Ni2PtPd (C2/m), -1% biaxial strain in the (001) plane | EAM (force field) | mean atomic volume: 12.7 A^3/atom
MgZnSe2 (R-3m) | DFT (PBEsol) | mean atomic volume: 19.3 A^3/atom
orthorhombic Ge<sub>5</sub>C<sub>3</sub> (Pmm2, #25) | DFT (LDA) | mean atomic volume: 13.5 A^3/atom
trigonal ordered MoS<sub>0.25</sub>Se<sub>1.75</sub> (P3m1, #156), (0001) biaxial strain, ε = +1.6% | GFN1-xTB (tight binding) (remark: doubtful: it relaxed to a cell whose proportions differ from the given one's by over 8%) | mean atomic volume: 20.5 A^3/atom
monoclinic ZnCdMg<sub>2</sub>S<sub>4</sub> (Pm, #6), (010) biaxial strain, ε = +1.5% | DFT (PBEsol) | mean atomic volume: 22.6 A^3/atom
pyrochlore lanthanum zirconium oxide | DFT (PBEsol) | mean atomic volume: 14.1 A^3/atom; vs lab value: volume = 14.35 Å³/atom (diffraction)
TlFeF4 (C2/c) | PBE+U | mean atomic volume: 16.2 A^3/atom
CdZnSnO4 (Imma), -1.5% uniaxial strain along [100] | MACE-MPA-0 (machine-learned potential) | mean atomic volume: 13.2 A^3/atom
orthorhombic Ta<sub>2</sub>NS (Amm2, #38), uniaxial [010] strain of -2.4% | PET-OMAD-S (machine-learned potential) | mean atomic volume: 13.6 A^3/atom
rock-salt TiN (Fm-3m), +0.75% biaxial strain in the (001) plane | GFN1-xTB (tight binding) | mean atomic volume: 9.3 A^3/atom; vs lab value: unstrained TiN (Fm-3m): volume = 9.51 Å³/atom (diffraction)
rhombohedral HgCdSeTe (R3m, #160), uniaxial [0001] strain of -0.5% | Stillinger-Weber (force field) | mean atomic volume: 30.8 A^3/atom
orthorhombic ordered Hf<sub>0.5</sub>Ti<sub>0.5</sub>O<sub>2</sub> (Pmc2<sub>1</sub>, #26), (100) biaxial strain, ε = +1.5% | DFT (PBEsol) | mean atomic volume: 18.7 A^3/atom
orthorhombic Ti<sub>4</sub>HfC<sub>2</sub>N<sub>3</sub> (Imm2, #44), (001) biaxial strain, ε = +1% | DFT (PBE) | mean atomic volume: 10.5 A^3/atom
rhombohedral AgRu (R-3m, #166) | DFT (PBEsol) (remark: doubtful) | mean atomic volume: 14.8 A^3/atom
tetragonal ordered Mg<sub>0.5</sub>Zn<sub>0.5</sub>O (I-42d, #122) | SevenNet-l3i5 (machine-learned potential) | mean atomic volume: 12.9 A^3/atom
TaSi4C5 (P3m1), -1.5% biaxial strain in the (0001) plane | GFN1-xTB (tight binding) | mean atomic volume: 11.5 A^3/atom
DyFeSn2 (Cmcm, no. 63) | DFT (PBE) | mean atomic volume: 22.1 A^3/atom
trigonal GeSi<sub>5</sub> (P3m1, #156), external pressure of 2 GPa | DFT (PBE) | mean atomic volume: 20.4 A^3/atom
tetragonal SnTiPb<sub>2</sub>O<sub>6</sub> (P4/mmm, #123) | SevenNet-0 (machine-learned potential) | mean atomic volume: 13.3 A^3/atom
rhombohedral ZrAl<sub>2</sub>PbO<sub>6</sub> (R32, #155) | DFT (r2SCAN) | mean atomic volume: 10.5 A^3/atom
tetragonal ordered Sn<sub>0.0625</sub>Si<sub>0.4375</sub>Ge<sub>0.5</sub> (P-4m2, #115), external pressure of 4 GPa | DFT (PBE) | mean atomic volume: 21.8 A^3/atom
VBC (P-6m2) | DFT (LDA) | mean atomic volume: 7.3 A^3/atom
tetragonal copper monoxide (P4<sub>2</sub>/mmc, #131), (001) biaxial strain, ε = -2.25% | DFT (PBE) | mean atomic volume: 11.0 A^3/atom; vs lab value: unstrained CuO (C2/c): volume = 10.13 Å³/atom (diffraction)
L12 Cu<sub>3</sub>Pt | rVV10 | mean atomic volume: 13.3 A^3/atom